Simulation summary

K2ThCl6 in #139
functional: DFT (r2SCAN)
mean atomic volume: 34.2 Å³/atom

KLaCu2As2 in #164
functional: DFT (r2SCAN)
mean atomic volume: 23.2 Å³/atom

Cu3NbSe3S in #160
functional: DFT (r2SCAN)
mean atomic volume: 22.2 Å³/atom

CuFeSe2 in P-42m
functional: DFT (r2SCAN)
mean atomic volume: 20.8 Å³/atom
measured: CuFeSe2 (P-42c): volume 21.12 Å³/atom (diffraction)

B2 TiZn in Pm-3m
functional: DFT-PBE
mean atomic volume: 15.6 Å³/atom

LuNi4As2 in P42/mnm
functional: DFT (r2SCAN)
mean atomic volume: 13.5 Å³/atom

CsCrS2 in #166
functional: DFT-PBE
mean atomic volume: 23.3 Å³/atom

ordered inverse spinel dimagnesium titanate
functional: hybrid DFT (HSE06)
mean atomic volume: 10.7 Å³/atom